Simulation summary

GGA-PBE run on WZrN2 (P-6m2) finished: D(E) averaged from about 0.2 eV below to about 0.2 eV above E_F = 0.388 states/eV per atom
GGA-PBE run on LaLuF6 (P2/m) finished: lowest zone-center optical phonon frequency (negative if imaginary) = -54.05 cm-1
GGA-PBEsol run on Ni2Pd (Immm), -2% biaxial strain parallel to (010) finished: first-shell Pd bond distance (max.) = 2.568 angstrom, out-of-plane strain ε_⊥ for the (010) orientation = 2.748 %
GGA-PBEsol run on rock-salt ScN (Fm-3m), at 20 GPa finished: V/N = 10.3 Å3/atom; vs lab value: ScN (Fm-3m) at ambient pressure: volume 10.94 Å³/atom (diffraction)